First-principles data

crystal & space group & system & theory & remark & result & expt. \\
\hline
CaBiAsO6 & P312 & - & HSE12 & - & mean electron mass 0.45 m_e & - \\
CClN & Pmmn & pressure: 4.5 GPa & rVV10 & - & lowest optical phonon at the zone centre (negative if imaginary) 106.2 cm⁻¹ & - \\
W2CrSe4Te2 & P3m1 & pressure: 8 GPa & rev-vdW-DF2 & - & volume 20 Å³/atom & - \\
In4PSb3 & R3m & - & PET-OMat-S (machine-learned potential) & without LO-TO splitting & top optical phonon 279 cm-1 & - \\
YAl2GaN4 & Cmmm & - & SevenNet-l3i5 (machine-learned potential) & - & volume 10 Å³/atom & - \\
LiNbIrIn & F-43m & - & LDA (VWN) & - & calculated band gap 0.4 eV & - \\
InGa2NAs2 & P3m1 & - & PET-OMat-S (machine-learned potential) & - & elastic constant C44 25.55 GPa; Poisson's ratio (Hill average) 0.374; Vickers hardness (empirical estimate) 2.591 GPa; longitudinal speed of sound in a polycrystal 3.973 km/s; transverse speed of sound in a polycrystal 1.780 km/s; elastic Debye temperature 215.4 K & - \\
Mg4ZnSe2Te3 & Cm & - & r2SCAN & - & mean distance from the Mg site to its 4 nearest neighbours 2.717 Å & - \\
CuCo5 & Cmmm & - & r2SCAN & - & volume 11 Å³/atom & - \\
chalcopyrite AgAlSe2 & I-42d & +1% biaxial strain in the (001) plane, other dimensions held & DD-RSH-CAM & - & calculated band gap 2.6 eV & unstrained AgAlSe2 (chalcopyrite, I-42d): band gap 2.55 eV \\
vacancy-ordered double perovskite Rb2TeCl6 & Fm-3m & - & r2SCAN & - & volume 30 Å³/atom & volume 29.77 Å³/atom (diffraction) \\
Hf3TiFe8 & R3m & - & r2SCAN & doubtful & volume 14 Å³/atom & - \\
Mg2Si2SbPAs2 & C2 & - & HSE06 & doubtful: it includes the strain energy of another functional's geometry & energy of formation -0.3 eV/atom & - \\
Ta2Ir5RuGe4 & I4/mmm & - & HSE06 & - & volume 14 Å³/atom & - \\
SbNiF6 & R-3 & at 1.5 GPa & r2SCAN & - & change in volume -6.672 % & - \\
CH5NSe2 & Pc & pressure: 4 GPa & r²SCAN+D3(BJ) & - & volume 12 Å³/atom & - \\
Ti4Ga3Al & Pmm2 & - & optB86b-vdW & doubtful: it includes the strain energy of another functional's geometry & energy of formation -0.4 eV/atom & - \\
C4H5BrN2O & P-1 & - & rVV10 & - & volume 11 Å³/atom & volume 11.53 Å³/atom (293 K, diffraction) \\
D022 NbPd3 & - & +3% equibiaxial strain in (110) & r2SCAN & - & volume 16 Å³/atom & unstrained NbPd3 (I4/mmm): volume 15.01 Å³/atom (diffraction) \\
LaCo & P63/mmc & -1% equibiaxial strain in (0001) & PBEsol & - & volume 21 Å³/atom & - \\
HfGeN2O & I4mm & - & PBEsol & - & elastic constant C44 16.93 GPa; Poisson's ratio (Hill average) 0.397 & - \\
Sr2Rh2Co & Immm & - & PBEsol & - & density of states within about 0.2 eV of the Fermi level 1.006 states/eV per atom; spin polarisation near the Fermi level -43.97 %; largest spin moment on one atom 1.558 μB & - \\
GaAlSe2 & I4/mcm & +1.5% equibiaxial strain in (001) & LDA & doubtful: the gap is so narrow that the bands may be crossed or inverted & calculated band gap 0.1 eV & - \\
MnIr2Al3 & P4/mmm & - & vdW-DF-cx & - & net moment 0.3 μB/atom & - \\